DFT results

* LiNbO3-type MgTiO3, (10-10) in-plane biaxial strain of +1%: GGA-PBEsol static dielectric constant κ 23.5 [expt.: unstrained MgTiO3 (R-3): static permittivity = 17]
* Sc2S3 in R-3, under 1 GPa pressure: r²SCAN+D3(BJ) min. optical phonon freq. at Γ (imag. as negative) 131.6 cm^-1, one-third of the trace of the high-frequency dielectric tensor 7.131, directionally averaged long-wavelength refractive index 2.671, Δn (ne − no) -0.119
* Bi2S3 in R-3c: rSCAN volume per atom 27.7 Å³/atom [expt.: Bi2S3 (Pnma): volume = 25.35 Å³/atom (diffraction)]
* Cd3SnSeTe3 in P4/mmm: PET-OMAD-S (machine-learned potential) (remark: without LO-TO splitting) top zone-centre optical mode 146 cm^-1
* BSi2Sb in I-42d: r²SCAN mass per unit volume 4.236 g/cm³, average nearest-neighbor distance 2.188 Å, unit cell dimension a 5.340 Å, lattice parameter c 10.38 Å, mean distance d_avg of the 4 nearest atoms from the Sb site 2.590 Å
* Ca4N2ClI in P-6m2: MACE-MPA-0+D3(BJ) (machine-learned potential) elastic stiffness constant C44 28.64 GPa, ν (Hill average) 0.244, longitudinal wave velocity of the polycrystalline aggregate 5.409 km s⁻¹, vt (polycrystal) 3.149 km s⁻¹, Debye temperature ΘD from the average sound velocity 380.9 K
* B3AlP2Sb2 in P3m1: GGA-PBEsol density of states within about 0.2 eV of the Fermi energy 0.198 states/eV per atom
* HgZn2Te3 in P3m1: Stillinger-Weber (force field) elastic stiffness constant C44 15.03 GPa, ν (Hill average) 0.336, longitudinal wave velocity of the polycrystalline aggregate 3.338 km s⁻¹, vt (polycrystal) 1.660 km s⁻¹, Debye temperature ΘD from the average sound velocity 178.4 K
* LiBaP in P4/nmm: r²SCAN (remark: doubtful) effective mass of electrons 0.21 m_0
* TaVAl in Imma: HSE density of states within about 0.2 eV of the Fermi energy 0.517 states/eV per atom
* Cs2CaCdBi2 in P-4m2: N12 elastic stiffness constant C33 15.87 GPa, elastic stiffness constant C44 5.01 GPa, ν (Hill average) 0.246, longitudinal wave velocity of the polycrystalline aggregate 2.088 km s⁻¹, vt (polycrystal) 1.212 km s⁻¹, Debye temperature ΘD from the average sound velocity 115.7 K
* SrTiO3 in R3c: GGA-PBEsol min. optical phonon freq. at Γ (imag. as negative) 24.10 cm^-1, one-third of the trace of the high-frequency dielectric tensor 6.149, directionally averaged long-wavelength refractive index 2.480, Δn (ne − no) -0.031 [expt.: SrTiO3 (perovskite, Pm-3m): electronic permittivity = 5.2; SrTiO3 (phase not stated): refractive index = 2.38 (4.2 to 300 K), size of the birefringence = 0.001 (single crystal, 99% 18O-substituted, ferroelectric, approximate low-temperature maximum, zero field, rotating analyzer)]